Calculated properties

tetragonal Ti₄FeNi₃ intermetallic [P4/mmm, tetragonal] was studied in SevenNet-0 (machine-learned potential), where its formation energy equals -0.44 eV per atom.
Within r2SCAN+rVV10, monoclinic ordered CrBr₃.₅Cl₀.₅ [Cm, monoclinic] is found to have a volumetric mass density of 4.216 g/cm³, a nearest-neighbor distance averaged over all atoms of 2.444 Å, an a-axis lattice constant of 12.42 Å, a lattice parameter b of 7.043 Å, a cell length c of 8.605 Å and a conventional unit cell angle β of 133.0 deg.
Within SCAN+rVV10, Si5CSn4 [R3m] (at 6 GPa) is found to have a density of states within about 0.2 eV of the Fermi energy of 0.068 states/eV per atom.
Within DFT (LDA), rhombohedral InSbSe₂ [R3̄m, rhombohedral] is found to have a bulk modulus B of 47 GPa.
Within DFT-r2SCAN, GaAl2As3 [P3m1] is found to have a theoretical direct band gap of 1.629 eV.
Within MACE-MPA-0 (machine-learned potential), rhombohedral copper indium tin antimonide Cu₂In₂SnSb [R3m, rhombohedral] is found to have a formation energy of 0.02 eV per atom.
Within DFT-HSE06, trigonal calcium lead telluride CaPb₂Te₃ [P3̄m1, trigonal] (cell parameters taken from SrPb₂Te₃) is found to have a bulk modulus B of 33 GPa.
tetragonal Zr₄MoGa₃ intermetallic [I4/mcm, tetragonal] (at 16 GPa) was studied in DFT-HSE06, where its theoretical band-gap energy equals 0.00 eV.
triclinic Ba₂OHI [P1, triclinic] was studied in r2SCAN50, where its theoretical band-gap energy equals 6.38 eV.
Within PET-OMat-S+D3(BJ) (machine-learned potential), monoclinic C₁₄H₄Te₁₂ [P2₁, monoclinic] is found to have a bulk modulus B of 13 GPa.
Within DFT-HSE06, orthorhombic Ta₃Ti₂W₃ intermetallic [Immm, orthorhombic] is found to have a density of states within about 0.2 eV of the Fermi energy of 0.694 states/eV per atom.
orthorhombic silver cadmium tin selenide Ag₂CdSnSe₄ [Ama2, orthorhombic] was studied in DFT-r2SCAN, where its density of states within about 0.4 eV of the Fermi energy equals 0.317 states/eV per atom and its energy per atom referenced to the I4̄2m atomic arrangement equals 88.18 meV per atom.
orthorhombic ordered AlAs₀.₈Sb₀.₂ [Imm2, orthorhombic] ((001) biaxial strain, ε = +3.6%) was studied in DFT (LDA), where its average volume per atom equals 24.4 Å^3/atom.
Within vdW-DF2, monoclinic palladium niobium sulfide PdNb₂S₆ [C2/m, monoclinic] ((010) biaxial strain, ε = -1.2%) is found to have a density of states within about 0.2 eV of the Fermi energy of 0.145 states/eV per atom, a strain-induced change in total energy of 1.955 meV per atom and an average in-plane stress (tensile positive) of -1.258 GPa.
C16H10ZnN4S4 [C2] (+2% biaxial strain in the (010) plane, other dimensions held) was studied in rVV10, where its direction-averaged hole mass m_h (harmonic mean) equals 4.295 m0, its strain-induced change in total energy equals 0.842 meV per atom and its average in-plane stress (tensile positive) equals 0.504 GPa.
Ti5In4 [I4/mmm] was studied in PET-OMat-S (machine-learned potential), where its formation energy equals -0.11 eV per atom.
Within r2SCAN+rVV10, CrIBr2 [C2] (spins alternating (100) planes) is found to have a highest spin moment of any atom of 2.971 Bohr magnetons and an energy relative to the FM-initialized state of 16.52 meV per Cr atom.
hexagonal Sr₄PdCuZn₂ intermetallic [P6̄m2, hexagonal] was studied in BEEF-vdW, where its formation energy equals -0.33 eV per atom.
hexagonal lutetium indium gallium nitride Lu₄InGaN₂ [P6̄m2, hexagonal] was studied in DFT-HSE06 (remark: without LO-TO splitting), where its highest-frequency Γ mode without LO–TO splitting equals 416 cm^-1.
hexagonal cadmium zinc gallium nitride Cd₄ZnGaN₂ [P6̄m2, hexagonal] was studied in DFT-HSE06, where its formation energy equals 0.56 eV per atom.
PbCdSn2Se4 [Cmmm] was studied in DFT-r2SCAN, where its volumetric mass density equals 6.796 g/cm³ and its nearest-neighbor distance averaged over all atoms equals 2.941 Å.
Within r2SCAN+D3(BJ), rhombohedral C₄Cl₃CoO₄Si [R3, rhombohedral] (at 4.5 GPa) (remark: doubtful) is found to have a direction-averaged hole mass m_h (harmonic mean) of 5.437 m0.
As measured, C6HF5O (Cc) has a volume of 12.02 Å³/atom (292 K, diffraction). Within HSE06+D3(BJ), monoclinic C₆HF₅O [Cc, monoclinic] is found to have an average volume per atom of 11.8 Å^3/atom.
Within DFT-PBEsol, PbPtO3 [Cmcm] (on the lattice of BaPtO3) is found to have a bulk modulus B of 87 GPa.
Within PET-MAD-S 1.6 (machine-learned potential), tetragonal Mo₄Ru₅Al intermetallic [P4/mmm, tetragonal] (shear strain of +2.25% between the [100] and [001] directions) is found to have a strain-induced change in total energy of 2.129 meV per atom and a τ_shear of 2.044 GPa.
Ga3Al5N8 [P1] (P1 order with 58% unlike pairs) was studied in DFT-r2SCAN, where its energy relative to the Pm ordering with 50% unlike pairs equals -3.805 meV per atom.
Ge4SeS3 [P1] was studied in r2SCAN-L (remark: doubtful: it includes the strain energy of another functional's geometry), where its formation energy equals -0.24 eV per atom.
Within rev-vdW-DF2, rhombohedral ZrTeBrI [R3m, rhombohedral] is found to have a minimum optical phonon frequency ω_min at the Γ point (imaginary modes negative) of 57.24 cm^-1.
Within DFT-r2SCAN, tetragonal BaCoSn₃ intermetallic [I4mm, tetragonal] is found to have a formation energy of -0.35 eV per atom.
Ni2CuPb [Fm-3m] was studied in DFT-PBEsol, where its formation energy equals 0.15 eV per atom.
Within OFR2, ZnGeSe [P3m1] is found to have a density of states within about 0.2 eV of the Fermi energy of 0.324 states/eV per atom and a mean Fermi speed of 8.141 10⁵ m/s.
rhombohedral Ni₃RuGeSi₃ [R3, rhombohedral] was studied in MACE-MPA-0 (machine-learned potential), where its minimum optical phonon frequency ω_min at the Γ point (imaginary modes negative) equals 111.7 cm^-1.